DFT results

AgGaTe₂ (space group I-42d, tetragonal) (+1.5% isotropic strain within the (110) plane) was studied in DD-r2SCANH, where its calculated lowest direct band-gap energy E_dir equals 1.198 eV. In the lab, unstrained AgGaTe2 (I-42d) shows a band gap of 1.32 eV.

Within HSE06 hybrid DFT, Pb₂AlTaO₆ (space group Fm-3m, cubic) (6 GPa) is found to have a calculated lowest direct band-gap energy E_dir of 3.751 eV.

KF₂ (space group R-3m, rhombohedral) was studied in r2SCAN+D3(BJ)-ATM, where its calculated lowest direct band-gap energy E_dir equals 1.857 eV.

LaLuNb₂O₈ (space group Cm, monoclinic) (+1% isotropic strain within the (001) plane) was studied in r2SCAN+rVV10, where its calculated lowest direct band-gap energy E_dir equals 3.450 eV.

Within HSE06 hybrid DFT, MgNiTh₂N₄ (space group Pmm2, orthorhombic) (under +3% shear between [001] and [100]) (remark: doubtful) is found to have a calculated lowest direct band-gap energy E_dir of 0.874 eV.

MgTaVO₂F₈ (space group Cm, monoclinic) was studied in r2SCAN+D3(BJ), where its calculated lowest direct band-gap energy E_dir equals 2.669 eV.

Within GW (G₀W₀@PBE), CaZnAsF (space group P4/nmm, tetragonal) is found to have a calculated lowest direct band-gap energy E_dir of 1.874 eV.

Within B1WC, B₅Bi₂As₂Sb (space group R3m, rhombohedral) (-1% isotropic strain within the (0001) plane) is found to have a calculated lowest direct band-gap energy E_dir of 1.417 eV.

Within DD-r2SCANH, Sr2CN2ClBr (space group Cm) is found to have a calculated lowest direct band-gap energy E_dir of 7.316 eV.

SnPb₃F₄Br₄ (space group Cm, monoclinic) (+1.6% axial strain along [010] at fixed cross-section) was studied in GW (G₀W₀@r2SCAN), where its calculated lowest direct band-gap energy E_dir equals 3.764 eV.

Within DFT-LDA, chalcopyrite BeSiN₂ is found to have a calculated lowest direct band-gap energy E_dir of 3.472 eV.

Within BLYP, LaSe₂ (space group Immm, orthorhombic) (+0.75% isotropic strain within the (010) plane) is found to have a calculated lowest direct band-gap energy E_dir of 1.426 eV.

Within HSE06 hybrid DFT, LiAgSO₄ (space group I-4, tetragonal) is found to have a calculated lowest direct band-gap energy E_dir of 5.316 eV and a directionally averaged hole effective mass (harmonic mean) of 7.677 m_e.

Within HSE06 hybrid DFT, RbRhTe₂ (space group R3m, rhombohedral) is found to have a calculated lowest direct band-gap energy E_dir of 1.374 eV.

CsRbHCl (space group R3m) (+1.6% biaxial strain in the (0001) plane, other dimensions held) was studied in LC-ωPBE, where its calculated lowest direct band-gap energy E_dir equals 9.660 eV, its strain energy equals 1.396 meV atom⁻¹ and its mean biaxial stress (tension positive) equals 0.386 GPa.

Within GGA-PBEsol, CaMg₂Ga₂N₄ (space group Cm, monoclinic) is found to have a calculated lowest direct band-gap energy E_dir of 1.660 eV.

LiO (space group P4₂/mnm, tetragonal) (20 GPa) was studied in HSE06 hybrid DFT, where its calculated lowest direct band-gap energy E_dir equals 5.925 eV. Measurements on LiO (P63/mmc) at ambient pressure find an optical gap of 3.0 eV (powder, 295 K, UV/Vis diffuse reflectance).

Within DFT-LDA, CdSiN₂ (space group I-42d, tetragonal) (+1.2% isotropic strain within the (001) plane) is found to have a calculated lowest direct band-gap energy E_dir of 2.416 eV.

ZnGa₂GeN₄ (space group I-42m, tetragonal) (+1.5% isotropic strain within the (001) plane) was studied in DFT-LDA, where its calculated lowest direct band-gap energy E_dir equals 1.647 eV. In the lab, unstrained ZnGa2GeN4 (alloy, P63mc) shows a band gap of 3.02 eV.

Within HSE06 hybrid DFT, NaYPoTe (space group R-3m, rhombohedral) is found to have a calculated lowest direct band-gap energy E_dir of 2.622 eV.

Within TASK, NaAgPtBr₆ (space group P312, trigonal) is found to have a calculated lowest direct band-gap energy E_dir of 1.299 eV.

CsAlF4 (space group P4/mmm) was studied in DD-PBE0, where its calculated lowest direct band-gap energy E_dir equals 13.05 eV.

Within HISS, HgAl₄As₄S (space group R3m, rhombohedral) (same cell size and shape as HgGa₄As₄S) is found to have a calculated lowest direct band-gap energy E_dir of 2.486 eV.

Na₂K₂SSe (space group P4mm, tetragonal) was studied in DD-RSH-CAM, where its calculated lowest direct band-gap energy E_dir equals 3.376 eV.